PET-OMat-S (machine-learned potential) predicts that Sn3C2Ge (Cm) has a Debye temperature (elastic) of 334.2 K.
LDA+U predicts that cubic perovskite rubidium trifluoromanganate has a Debye temperature (elastic) of 370.8 K. As measured, RbMnF3 (Pm-3m) has a Debye temperature of 376.7 K (perovskite, 300 K, from elastic constants, Hill average of measured single-crystal constants, ultrasonic pulse).
PET-OMat-S (machine-learned potential) predicts that copper cobalt tin sulphide (C2) has a Debye temperature (elastic) of 314.6 K. As measured, Cu2CoSnS4 (stannite, I-42m) has a Debye temperature of 276.4 K (ceramic, 97% dense, 300 K, from elastic constants, ultrasonic).
PBEsol gives CuBiPCl (Pmn21) a Debye temperature (elastic) of 208.4 K.
PBE predicts that Li2TaNbO6 (R-3) has a Debye temperature (elastic) of 608.1 K.
PBE gives AuCuSn2 (P-3m1) a Debye temperature (elastic) of 200.1 K.
PBE predicts that HfMn (Pm-3m) has a Debye temperature (elastic) of 306.1 K.
PBE gives In2Ga2AlSb5 (Imm2) (remark: doubtful) a Debye temperature (elastic) of 222.1 K.
PBEsol+D3(BJ) gives GaBP2 (R3m) a Debye temperature (elastic) of 599.4 K.
PET-OMAD-S (machine-learned potential) gives Si3Ge2Sn (Imm2) a Debye temperature (elastic) of 342.2 K.
PBE gives Pt2LiZn (P4/mmm) a Debye temperature (elastic) of 274.7 K.
PBEsol gives rock-salt cadmium monosulfide (Fm-3m) a Debye temperature (elastic) of 309.4 K. Measurements on CdS (P63mc) find a Debye temperature of 216 K (calorimetric, low-temperature limit, T = 0; Mn impurity present).
r2SCAN gives In2GaAlAs4 (P-4m2) a Debye temperature (elastic) of 301.3 K.
PBE gives NaCl-type scandium monosulphide a Debye temperature (elastic) of 487.0 K.
PBEsol predicts that YGaAl2N4 (P-42m) has a Debye temperature (elastic) of 521.9 K.
LDA gives Ta3W5 (Pmmm) a Debye temperature (elastic) of 331.8 K.
PW91 predicts that LuIn2Ga (P4/mmm) has a Debye temperature (elastic) of 198.8 K.
r2SCAN predicts that TaIrO4 (Cmmm) has a Debye temperature (elastic) of 354.2 K.
PBEsol predicts that NiRhAl2 (P4/mmm) has a Debye temperature (elastic) of 496.3 K.
PBEsol gives cadmium zirconate (R3c) a Debye temperature (elastic) of 456.9 K.
PET-OMat-S (machine-learned potential) gives Al4As3Sb (Amm2) a Debye temperature (elastic) of 347.5 K.
PBE predicts that MgZnSe2 (P3m1) has a Debye temperature (elastic) of 249.8 K.
PBEsol gives gold (Fm-3m) a Debye temperature (elastic) of 148.7 K. In experiments on it, the Debye temperature is 165 K (low-temperature value).
LDA predicts that alpha-elemental iron has a Debye temperature (elastic) of 559.1 K. Experimentally, it has a Debye temperature of 467 K (α, bulk).
PBEsol predicts that LuH2 (Fm-3m) (on the lattice of LaH2) has a Debye temperature (elastic) of 268.1 K.
r2SCAN gives wurtzite gallium(III) antimonide (P63mc) a Debye temperature (elastic) of 263.0 K. Measurements on GaSb (F-43m) find a Debye temperature of 265 K.
PBEsol gives CaLa2Se4 (I-42d) a Debye temperature (elastic) of 274.4 K.
PBEsol gives TiPtAl2 (Fm-3m) a Debye temperature (elastic) of 361.1 K.
LDA predicts that Sr4ICl7 (Pm) has a Debye temperature (elastic) of 233.5 K.
PBE gives Cd3SeTe2 (Imm2) a Debye temperature (elastic) of 164.0 K.
PBEsol gives ScInN2 (R-3m) a Debye temperature (elastic) of 594.5 K.
r2SCAN gives HfZn2Ge (P4/mmm) a Debye temperature (elastic) of 323.7 K.